Calculations on NbV (space group Cmmm) (-1.2% biaxial strain in the (010) plane) with LAK yield a V/N of 16.3 Å3/atom.
As measured, CsCdCl3 (Pm-3m) has a volume of 28.12 Å³/atom (diffraction). Calculations on cubic perovskite cesium cadmium chloride with DFT-PBEsol yield a V/N of 28.1 Å3/atom.
In the lab, SiC (R3m) shows a volume of 10.34 Å³/atom (27-layer polytype, diffraction). Calculations on 27R-SiC (space group R3m) with DFT-PBEsol yield a V/N of 10.3 Å3/atom.
With MACE-MPA-0 (machine-learned potential), we obtain for MgZnO2 (space group No. 8) a V/N of 12.2 Å3/atom.
Calculations on L10 CoPd (nonmagnetic calculation) with DFT-r2SCAN yield a V/N of 12.6 Å3/atom.
With CHGNet 0.3.0 (machine-learned potential), we obtain for PZT 50/50 (Pb2ZrTiO6) (space group No. 160) (-1.6% (0001) biaxial strain) a V/N of 13.8 Å3/atom.
With revTPSS, we obtain for Fe3NiN (space group No. 221) a V/N of 10.5 Å3/atom.
With DFT-PBEsol, we obtain for ZrTiV2O8 (space group C222) (-1.5% uniaxial strain along [100]) a V/N of 11.6 Å3/atom.
Calculations on Y2Sc3AlN6 (space group C2/m) (at 10 GPa) with DFT-PBE yield a V/N of 11.6 Å3/atom.
With PET-OMat-S (machine-learned potential), we obtain for Ti2TaNb3N6 (space group Cm) (-1.2% biaxial strain in the (100) plane) a V/N of 10.4 Å3/atom.
As measured, HfO2 (P21/c) has a volume of 11.53 Å³/atom (diffraction). With DFT-PBEsol, we obtain for rutile HfO2 (space group P42/mnm) a V/N of 12.3 Å3/atom.
Calculations on L12 Cu3Ag (space group Pm-3m) (+1% biaxial strain in the (001) plane) with DFT-r2SCAN yield a V/N of 13.0 Å3/atom.
When unstrained CuF2 (P21/c) is measured, the volume is 11.57 Å³/atom (diffraction). With r2SCAN+D3(BJ), we obtain for copper(II) fluoride (CuF2) (space group No. 61) (under uniaxial strain of -0.5% in the [100] direction) a V/N of 10.8 Å3/atom.
Calculations on Ti2WNiSi4 (space group Pm) with PET-OMat-S (machine-learned potential) yield a V/N of 14.0 Å3/atom.
Calculations on Sr2PdMgO4 (space group No. 123) with SevenNet-0 (machine-learned potential) yield a V/N of 18.2 Å3/atom.
Calculations on Al4As3Sb (space group No. 160) with PET-OMAD-S (machine-learned potential) yield a V/N of 24.4 Å3/atom.
With DFT-PBEsol, we obtain for Sn6Ge2SSe5Te2 (space group Pm) a V/N of 26.0 Å3/atom.
Experiment gives AuZn (Pm-3m) a volume of 15.58 Å³/atom (diffraction). Calculations on B2 AuZn with DFT (LDA) yield a V/N of 14.8 Å3/atom.
With MACE-MPA-0 (machine-learned potential), we obtain for LiMg6MnO8 (space group No. 123) a V/N of 9.7 Å3/atom.
Measurements on AlN (P63mc) find a volume of 10.43 Å³/atom (diffraction). Calculations on aluminum nitride (AlN) with rSCAN yield a V/N of 10.3 Å3/atom.
In the lab, unstrained MnNi3 (Pm-3m) shows a volume of 11.60 Å³/atom (diffraction). Calculations on MnNi3 (space group No. 123) (under uniaxial strain of +1.6% in the [001] direction) with PET-OMat-S (machine-learned potential) yield a V/N of 10.8 Å3/atom.
As measured, ZrN (Fm-3m) has a volume of 11.99 Å³/atom (diffraction). With AM05, we obtain for cubic zirconium nitride a V/N of 11.8 Å3/atom.
Calculations on Ba4Zr3HfO12 (space group No. 123) with MACE-MPA-0 (machine-learned potential) yield a V/N of 15.3 Å3/atom.
With EAM (force field), we obtain for Fe3Ni2 (space group P4/mmm) (+1% biaxial strain in the (001) plane) (remark: doubtful: it relaxed to a cell whose proportions differ from the given one's by over 8%) a V/N of 10.6 Å3/atom.
As measured, PdGe (Pnma) has a volume of 15.75 Å³/atom (diffraction). With DFT-PBEsol, we obtain for MnP-type PdGe (space group Pnma) a V/N of 15.8 Å3/atom.
Calculations on Sn2CO2 (space group I-4m2) with MACE-MPA-0+D3(BJ) (machine-learned potential) yield a V/N of 14.8 Å3/atom.
Calculations on Ni2Cu3 (space group No. 166) (under uniaxial strain of +2% in the [0001] direction) with MACE-MPA-0 (machine-learned potential) yield a V/N of 11.6 Å3/atom.
With PET-MAD-S 1.6 (machine-learned potential), we obtain for HfSn3Se8 (space group No. 221) (at a pressure of 8 GPa) a V/N of 22.7 Å3/atom.
Calculations on Pb2TiTaO6 (space group No. 123) with DFT-PBE yield a V/N of 13.2 Å3/atom.
With SevenNet-l3i5 (machine-learned potential), we obtain for Ba2BiTaO6 (space group No. 148) a V/N of 16.2 Å3/atom.
Calculations on InGaAl2O6 (space group No. 146) (+0.5% (0001) biaxial strain) with MACE-MPA-0 (machine-learned potential) yield a V/N of 10.0 Å3/atom.
Calculations on Ca2SeSO6 (space group No. 31) (+2.4% (001) biaxial strain) with DFT-PBE yield a V/N of 14.9 Å3/atom.